Computed values

HSE06 hybrid DFT predicts that chalcopyrite CuAlTe2 has a computed E_g^dir of 2.20 eV and a computed band-gap energy (incl. SOC) of 1.99 eV. Measurements on it find a band gap of 2.06 eV and a band gap of 2.06 eV.

r2SCANh gives Bi2Te4O11 (C2/c) a computed E_g^dir of 4.20 eV, a computed band-gap energy (incl. SOC) of 3.68 eV, a mass per unit volume of 6.94 g/cm³ and an E_hull (compound itself excluded from the hull) of -12 meV per atom. In experiments on Bi2Te4O11 (chekhovichite, P21), the density is 7.005 g/cm³ (from X-ray cell).

HSE06 hybrid DFT gives SrNb2O6 (P2_1/c, #14) a computed E_g^dir of 4.53 eV and a computed band-gap energy (incl. SOC) of 4.53 eV. Experiment gives it a band gap of 4.18 eV (powder, UV-vis diffuse reflectance absorption edge).

r2SCANh predicts that Mn3TeO6 (R-3, #148) has a computed E_g^dir of 2.27 eV, a computed band-gap energy (incl. SOC) of 2.28 eV, a mass per unit volume of 5.38 g/cm³ and an E_hull (compound itself excluded from the hull) of 43 meV per atom. In experiments on it, the optical gap is 2.6 eV (from a plot for an indirect gap, at room temperature, by diffuse reflectance, on a powder) and the density is 5.19 g/cm³ (Mg3TeO6 type, pycnometry).

HSE06 hybrid DFT predicts that SrLaTa2O3N3 (P1, #1) has a computed E_g^dir of 2.10 eV, a computed band-gap energy (incl. SOC) of 2.07 eV, a mass per unit volume of 8.56 g/cm³ and an E_hull (compound itself excluded from the hull) of 46 meV per atom.

HSE06 hybrid DFT predicts that SmZnPO (R-3m, #166) (remark: 4f levels left out) has a computed E_g^dir of 2.19 eV and a computed band-gap energy (incl. SOC) of 2.00 eV.

r2SCAN+U predicts that KBaCd2V3O11 (P2_1/c, #14) has a computed E_g^dir of 3.49 eV and a computed band-gap energy (incl. SOC) of 3.47 eV.

HSE06 hybrid DFT predicts that CaGa4O7 (C2/c, #15) has a computed E_g^dir of 4.45 eV, a computed band-gap energy (incl. SOC) of 4.45 eV, a mass per unit volume of 4.38 g/cm³ and an E_hull (compound itself excluded from the hull) of -21 meV per atom.